DFT results

formula; symmetry; case; method; remark; result; experimental value
Zr2Mo2C3Si; P63mc; +1.5% uniaxial strain along [1-100]; PBEsol; -; V/N 12.7 A^3/atom; -
hexagonal cesium magnesium bromide (CsMgBr3); P63/mmc; -; PBEsol; -; V/N 32.0 A^3/atom; -
Zn2SSe; Cm; -; revPBE+D3(BJ); -; V/N 20.7 A^3/atom; -
FeCo2Pt; Pmmm; -; AM05; -; "electronic density of states near the Fermi level (within about 0.2 eV) 1.077 states/eV per atom; mean carrier speed at the Fermi energy 2.805 10⁵ m/s; spin polarization near the Fermi level -42.86 %; maximum local spin moment 2.604 μ_B"; -
trigonal YScGaN3; P3m1; -; LDA; -; "lowest optical-branch frequency at the BZ center (negative for an imaginary mode) 99.03 cm-1; orientationally averaged electronic relative permittivity εr,∞ 9.838"; -
tetragonal Fe8Co7Ni; P4/mmm; -; vdW-DF-cx; doubtful: it includes the strain energy of another functional's geometry; formation energy per atom -0.01 eV per atom; -
cubic perovskite cesium calcium fluoride; -; +3% biaxial strain in (001), no Poisson relaxation; HSE06@PBE; -; theoretical band gap Eg 8.64 eV; -
hafnium disulfide (HfS2); -; atomically thin sheet; r2SCAN; -; lowest optical-branch frequency at the BZ center (negative for an imaginary mode) 155.3 cm-1; -
tetragonal MnCuCd2; P4/mmm; (001) biaxial strain, ε = -2.4%; PBE; doubtful; energy relative to the unstrained structure 1.316 meV atom⁻¹; -
KSrCO3F; P-6m2; -0.75% uniaxial strain along [0001]; PBE; -; theoretical band gap Eg 4.22 eV; unstrained KSrCO3F (P-6m2): optical gap = 6.36 eV (single crystal, UV transmission cut-off wavelength)
NiAs-type chromium antimonide; P63/mmc; spin-restricted; LDA; doubtful; mean carrier speed at the Fermi energy 1.922 10⁵ m/s; -
hexagonal zinc germanium nitride (ZnGeN2); P-6m2; -; optB88-vdW; -; V/N 13.7 A^3/atom; ZnGeN2 (Pna21): volume = 11.40 Å³/atom (diffraction)
SnGeSeS3; P1; -; PBEsol; -; V/N 26.3 A^3/atom; -
tetragonal InBN2; P-4m2; uniaxial [110] strain of +0.5%; GW (G0W0@PBE); -; theoretical lowest direct bandgap 1.417 eV; -
wurtzite-derived zinc silicon nitride; -; pressurized to 5 GPa; PBEsol; -; V/N 10.0 A^3/atom; -
tetragonal HfCoNiSi2; I-4m2; uniaxial [001] strain of -3%; MACE-MPA-0 (machine-learned potential); -; V/N 13.5 A^3/atom; -
tetragonal ScYN2; P4/mmm; with the lattice vectors of ScInN2; MACE-MPA-0 (machine-learned potential); -; bulk modulus B 233 GPa; -
orthorhombic calcium iodide (CaI2); Pnnm; -; PBEsol; without LO-TO splitting; highest phonon wavenumber at q = 0 (without LO–TO splitting) 194 cm-1; -
trigonal MgCo3O4; P3m1; -; PBEsol; -; "ρ_calc 4.898 g/cm³; mean nearest-neighbor separation 1.929 Å; lattice parameter a 3.176 Å; c 10.29 Å; mean bond length between the Co site and its 4 nearest neighbours 1.939 Å"; -
SnSe; -; sheet, -1% biaxial strain in its plane; HSE06@PBE; -; theoretical lowest direct bandgap 1.061 eV; -
trigonal InAl7N8; P3m1; -; LAK; -; hole effective mass (harmonic mean over directions) 0.878 m₀; -
alpha-manganese(II) sulfate; -; moments aligned ferromagnetically; AM05; -; maximum local spin moment 4.577 μ_B; MnSO4 (orthorhombic, Cmcm): ordered moment = 4.8 μB (for Mn, 4.2 K)
rhombohedral Bi2Se3; R-3m; -; r²SCAN+D4; -; bulk modulus B 32 GPa; bulk modulus = 32.9 GPa (powder, equation-of-state fit)
β-nickel diarsenide; -; -; LDA; -; V/N 15.6 A^3/atom; volume = 16.29 Å³/atom (diffraction)
InS; P-6m2; -; PBE+D3; doubtful: it includes the strain energy of another functional's geometry; formation energy per atom -0.61 eV per atom; InS (Pnnm): formation enthalpy = -0.715 eV/atom
SnGeO4; -; sheet; PBE+D3(BJ); -; ionisation energy 8.59 eV; -
monoclinic HfZr2TiO8; Pm; uniaxial [100] strain of +1.2%; PET-MAD-S 1.6 (machine-learned potential); -; "energy relative to the unstrained structure 0.319 meV atom⁻¹; σ (uniaxial, tension positive) 0.458 GPa"; -
Ca2Br3Cl; Pm; -1.2% uniaxial strain along [001]; PBEsol; -; "energy relative to the unstrained structure 0.262 meV atom⁻¹; σ (uniaxial, tension positive) -0.194 GPa"; -
Rb2PbSnBr6; P4/m; at 4 GPa; SevenNet-l3i5 (machine-learned potential); -; V/N 34.1 A^3/atom; -
Zn4Ga7Al; Amm2; -; WC; -; formation energy per atom 0.00 eV per atom; -
rhombohedral Sn3Ge3N8; R3; -; PBEsol; -; formation energy per atom 0.09 eV per atom; -
orthorhombic AlB7N8; Amm2; -; GFN1-xTB (tight binding); doubtful: it relaxed to a cell whose proportions differ from the given one's by over 8%; electron band mass 1.08 m₀; -